When AlNiO3 [R3c] is calculated with rSCAN, the D(E) averaged from about 0.2 eV below to about 0.2 eV above EF is 0.187 states/eV per atom, the spin polarization near EF is 100 % and the largest local spin magnetic moment μ_spin is 0.915 μ_B.
We ran PET-OMAD-S (machine-learned potential) on Al3In3P2N3Sb [Pmm2] and found that its Voigt–Reuss–Hill shear modulus is 34.21 GPa, its Young's modulus (Voigt–Reuss–Hill average) is 91.77 GPa, its Hill-averaged Poisson ratio is 0.341, its isotropic aggregate VP is 5.357 km/s, its polycrystalline shear wave velocity is 2.630 km/s and its Debye temperature (elastic) is 334.2 K.
When Zr3Pd4As4 [I-42m] is calculated with PET-MAD-S 1.6 (machine-learned potential), the V/N is 19.7 Å³/atom.
We ran MACE-MPA-0 (machine-learned potential) on B19 VPt [Pmma] (uniaxial strain ∥ [100]: +3.6%) and found that its V/N is 14.6 Å³/atom. Experimentally, unstrained VPt (P4/mmm) has a volume of 14.08 Å³/atom (diffraction).